DFT results

PBE run on ZnHgHf2O6 (space group R32), 1 + 1 superlattice finished: volume = 12.5 Å3/atom
PBE run on Ba6PNBi2 (space group P-6m2), 2 + 2 superlattice finished: volume = 39.3 Å3/atom
r²SCAN run on Cu3PdN (space group Pm-3m) finished: DOS near E_F (about ±0.4 eV) = 0.125 states/eV per atom
CHGNet 0.3.0 (machine-learned potential) run on ordered In0.25Al0.75P (space group Amm2) finished: volume = 21.9 Å3/atom
PBE+D3(BJ)+SOC run on GaCBr, sheet, bilayer, 0° twist, Br atop C finished: electron work function = 5.50 eV
optB88-vdW run on GaS, sheet, bilayer, parallel stacking, S over S finished: interlayer binding energy E_b of the two sheets = 0.265 J/m2
PET-OMat-S (machine-learned potential) run on CsCl-type CsI finished: volume = 51.1 Å3/atom; vs experiment: volume 47.62 Å³/atom (diffraction)
PBEsol run on Ba2TeSe (space group P4/mmm), 1 + 1 superlattice finished: crystal density = 5.124 g/cm³, average nearest-neighbor distance ⟨d_NN⟩ = 3.390 Å, length of lattice vector a = 4.794 Å, lattice constant c = 6.785 Å, average bond length from Te to its 6 closest atoms = 3.391 Å, average bond length from Se to its 6 closest atoms = 3.391 Å
PBE+D3(BJ) run on BiSbSe3, sheet, two layers, parallel, Se over Sb finished: interlayer binding energy E_b of the two sheets = 0.344 J/m2
PBE+D3(BJ) run on Sb2Se2Te, sheet, double layer, interlayer rotation 180°, Se at the Te top site (remark: doubtful) finished: electron affinity (EA) = 4.16 eV
LDA run on IrPt (space group R-3m), 1 + 1 superlattice finished: bulk resistivity × MFP, c direction = 3.870 10⁻¹⁶ Ω m²
PET-OMat-S (machine-learned potential) run on NbSbTe8 (space group P4/m), 2/2 superlattice finished: formation energy = -0.14 eV per atom
PET-MAD-S 1.6 (machine-learned potential) run on In2AlGaAs2Bi2 (space group Pmm2), 1 + 1 superlattice finished: isotropic shear modulus μ (Hill approximation) = 24.41 GPa, Young's modulus E in the Hill approximation = 62.66 GPa
PBE run on PdFe2 (space group I4/mmm) finished: DOS near E_F (about ±0.4 eV) = 0.915 states/eV per atom, spin polarization near the Fermi level = -62.54 %, largest local magnetic moment (spin contribution) = 2.788 μB
RPBE+D3(BJ) run on InTe, sheet, double layer, interlayer rotation 180°, Te at the In top site finished: calculated VBM–CBM gap = 1.03 eV
LAK run on TaNbCN (space group Pmm2), 1 + 1 superlattice (remark: doubtful: it includes the strain energy of another functional's geometry) finished: formation energy = -0.76 eV per atom
PBEsol run on Zr6AlSn (space group Pm-3) finished: formation energy = -0.34 eV per atom
PBE run on As2FeGaO6 (space group R3m) (remark: not the ground state) finished: largest local magnetic moment (spin contribution) = 3.670 μB
PBE run on Mg2Zn2S3Te (space group Pmm2) finished: harmonic average of the effective mass of holes over crystal directions = 0.594 m_e
PBE+D3(BJ) run on ordered MoSe1.5Te0.5 (space group P3m1) finished: volume = 20.8 Å3/atom
HSE03 run on SbNbC2, sheet, double layer, interlayer rotation 180°, Sb at the C top site finished: calculated VBM–CBM gap = 0.57 eV
HSE06 run on Fe2SbTe (space group P-6m2) finished: calculated VBM–CBM gap = 0.00 eV
PBE run on CoPt (space group P4/mmm), 3/3 superlattice finished: calculated VBM–CBM gap = 0.00 eV; vs experiment: CoPt (phase not stated): band gap 0 eV (metallic, no gap)
r²SCAN run on NbWRe2P4 (space group Pmm2), 1/1 superlattice finished: DOS near E_F (about ±0.4 eV) = 0.434 states/eV per atom
PBE run on L10 NiPd, 1/1 superlattice finished: volume = 13.2 Å3/atom
GW (G₀W₀@PBEsol) run on anatase TiO2 (space group I41/amd) finished: calculated VBM–CBM gap = 3.68 eV; vs experiment: band gap 3.2 eV (anatase)
PBEsol run on PtNiSi (space group F-43m) finished: volume = 13.8 Å3/atom
HSE06@PBE run on Al2Ga2P3As (space group Pm), 2/2 superlattice finished: calculated VBM–CBM gap = 2.05 eV
HSE06 run on WS2, sheet finished: electron affinity (EA) = 3.82 eV
PBE+D3(BJ) run on InGaSTe, sheet, double layer, interlayer rotation 180°, S at the Te top site (remark: doubtful) finished: electron affinity (EA) = 3.68 eV
r2SCAN+D3(BJ) run on Sb2SeTe2, sheet, bilayer, 0° twist, Te atop Sb finished: calculated direct band gap = 0.564 eV
LDA run on TiCrCo2Sb2 (space group R3m) (remark: doubtful: it includes the strain energy of another functional's geometry) finished: formation energy = -0.34 eV per atom